First-principles data

formula & symmetry & system & functional & remark & result & experimental value \\
\hline
Hf2TiS5Se & Cm & - & rVV10 & - & volume 22.2 Å³ per atom & - \\
L-Mg2NF & - & +2% biaxial strain in the (110) plane & GGA-PBEsol & without LO-TO splitting & highest zone-center phonon frequency 541 cm⁻¹ & - \\
Mo2Ga2C & P63/mmc & - & HSE & doubtful: it includes the strain energy of another functional's geometry & formation energy -0.18 eV per atom & - \\
NbNi6Si & P-6m2 & on the lattice of NbNi6Ga & r²SCAN & - & density of states within about 0.2 eV of the Fermi level 0.405 states/eV per atom & - \\
InGa4P2As3 & R3m & at 1 GPa & PET-OMAD-S (machine-learned potential) & without LO-TO splitting & highest zone-center phonon frequency 367 cm⁻¹ & - \\
Ni2AuIn & P4/mmm & - & GGA-PBEsol & - & bulk modulus 170 GPa & - \\
CdHfO3 & R-3 & - & r²SCAN & - & density 8.567 g/cm³; mean distance to the nearest neighbour 2.081 Å; lattice constant a 5.518 Å; lattice constant c 14.95 Å; mean distance from the Cd site to its 6 nearest neighbours 2.346 Å & - \\
V2Sn & I4/mmm & +1% biaxial strain in the (100) plane & GAM & - & volume 16.0 Å³ per atom & - \\
Sc3ZrAs2 & P-4m2 & on the lattice of Sc3ZrSb2 & GGA-PBEsol & - & resistivity from phonons at 300 K (in the basal plane) 53.90 μΩ cm; resistivity from phonons at 300 K (along c) 174.4 μΩ cm; electron-phonon coupling constant λ 0.395; electrons' mean free path at 300 K 2.956 nm & - \\
ordered ZnS0.8Se0.2 & I-4 & - & GGA-PBEsol & - & lowest optical phonon at the zone centre (negative if imaginary) 87.97 cm⁻¹; mean electronic relative permittivity 6.348; mean lattice thermal conductivity at 300 K 23.50 W/(m K); lattice thermal conductivity across the c axis at 300 K 24.12 W/(m K); lattice thermal conductivity along the c axis at 300 K 22.26 W/(m K); mean lattice thermal conductivity at 300 K with a single isotope of each element 25.35 W/(m K) & - \\
TaPt2 & Immm & - & GGA-PBEsol & - & volume 15.6 Å³ per atom & TaPt2 (Cmcm): volume = 15.90 Å³/atom (diffraction) \\
YAgP & P-6m2 & - & GGA-PBEsol & - & formation energy -0.82 eV per atom & - \\